1. Cr2 Li1 O10 Te2 (space group C2/m, No. 12): r²SCAN net magnetization 0.33 Bohr magnetons per atom
2. TiAu2 (space group I4/mmm): PBE net magnetization 0.13 Bohr magnetons per atom
3. Cu-Ni compound CuNi (space group R-3m, No. 166), keeping the PdNi lattice: LDA net magnetization 0.04 Bohr magnetons per atom
4. ScSb2CoO6 (space group C2/c): PBE+U net magnetization 0.00 Bohr magnetons per atom
5. Co-Pd-Ni compound Co2PdNi2 (space group R-3m, No. 166), +1% isotropic strain within the (0001) plane: PBE net magnetization 1.04 Bohr magnetons per atom
6. WFe (space group Cmmm): TPSS net magnetization 0.00 Bohr magnetons per atom
7. B2 C2 Mn1 Pd3 (space group P-6m2, No. 187): PBE net magnetization 0.21 Bohr magnetons per atom
8. TiV2NbO8 (space group Pm): LDA net magnetization 0.21 Bohr magnetons per atom
9. Mn-Fe-Ni compound MnFeNi6 (space group P4/mmm, No. 123): PBEsol net magnetization 1.22 Bohr magnetons per atom
10. BiFeO3 (space group R3c): PBEsol (remark: not the ground state; doubtful) net magnetization 0.59 Bohr magnetons per atom; vs measured: BiFeO3 (perovskite): saturation moment per atom = 0.01 μB (in a saturating field, 5 K, weak ferromagnetism of canted antiferromagnet, epitaxial film, SQUID magnetometry)
11. BaNiF4 (barium nickel fluoride) (space group Cmc21, No. 36), +0.75% [100] uniaxial strain: vdW-DF net magnetization 0.33 Bohr magnetons per atom
12. HfVO4 (hafnium vanadium oxide) (space group R-3m, No. 166): HSE03 net magnetization 0.17 Bohr magnetons per atom
13. Ni-Fe compound NiFe (space group C2/m, No. 12), +0.75% isotropic strain within the (001) plane: PBEsol net magnetization 1.59 Bohr magnetons per atom; vs measured: unstrained Fe0.5Ni0.5 (alloy, Fm-3m): saturation moment per atom = 1.56 μB (single crystal, 300 K, disordered, volume magnetization)
14. TiVO4 (titanium vanadium oxide) (space group Cmmm, No. 65), +1.2% isotropic strain within the (100) plane: PBEsol net magnetization 0.17 Bohr magnetons per atom
15. Ag2 Ni3 O8 Sb1 (space group R-3m, No. 166), pressurized to 8 GPa: PBEsol net magnetization 0.21 Bohr magnetons per atom
16. Ni-Pt compound NiPt (space group R-3m, No. 166): AM05 net magnetization 0.47 Bohr magnetons per atom; vs measured: NiPt (disordered, Fm-3m): saturation moment per atom = 0.25 μB (disordered, vibrating sample magnetometer)
17. antiperovskite Fe3RhN, +0.5% isotropic strain within the (001) plane: LDA (VWN) net magnetization 1.64 Bohr magnetons per atom; vs measured: unstrained Fe3RhN (Pm-3m): saturation moment per atom = 1.66 μB (powder, saturation magnetisation)
18. Fe3Co2Ni (space group P4/mmm): RPBE net magnetization 2.08 Bohr magnetons per atom
19. CoTiO3 (cobalt titanium oxide) (space group R-3, No. 148): PBE+U net magnetization 0.60 Bohr magnetons per atom
20. InZnVO4 (indium zinc vanadium oxide) (space group P2221, No. 17): r²SCAN net magnetization 0.14 Bohr magnetons per atom
21. BaMnSb2 (barium manganese antimonide) (space group I4/mmm, No. 139), +3% isotropic strain within the (001) plane: r²SCAN net magnetization 0.00 Bohr magnetons per atom
22. Fe-Pt-Ni compound FePt2Ni (space group P4/mmm, No. 123), pressurized to 3 GPa: PBE net magnetization 1.18 Bohr magnetons per atom
23. CrRuB (chromium ruthenium boride) (space group Pmma, No. 51): PBE net magnetization 0.00 Bohr magnetons per atom
24. rutile-type CoF2, +1.6% isotropic strain within the (001) plane: r2SCAN+rVV10 net magnetization 1.00 Bohr magnetons per atom
25. CsMnI3 (cesium manganese iodide) (space group P63/mmc, No. 194): TPSS net magnetization 0.00 Bohr magnetons per atom
26. rutile NiF2 (space group P42/mnm, No. 136), +1.6% [110] uniaxial strain: PBE+U net magnetization 0.00 Bohr magnetons per atom
27. La2MnFeO6 (lanthanum manganese iron oxide) (space group R-3, No. 148): PBE (remark: not the ground state) net magnetization 0.10 Bohr magnetons per atom
28. CrMoN2 (chromium molybdenum nitride) (space group P-6m2, No. 187): PBE (remark: not the ground state) net magnetization 0.33 Bohr magnetons per atom
29. Co-Cu compound CoCu (space group Cmmm, No. 65): TPSS net magnetization 0.81 Bohr magnetons per atom
30. Rh-Cu compound Rh2Cu (space group I4/mcm, No. 140), +1.5% isotropic strain within the (100) plane: PBE net magnetization 0.61 Bohr magnetons per atom
31. Mn3AlC (manganese aluminum carbide) (space group Pm-3m, No. 221), -0.8% [110] uniaxial strain: revPBE net magnetization 0.78 Bohr magnetons per atom; vs measured: unstrained Mn3AlC (cubic perovskite, Pm-3m): saturation moment per atom = 0.75 μB
32. Hf2TiCrN4 (hafnium titanium chromium nitride) (space group P2/m, No. 10), +1.5% isotropic strain within the (100) plane: PBEsol net magnetization 0.00 Bohr magnetons per atom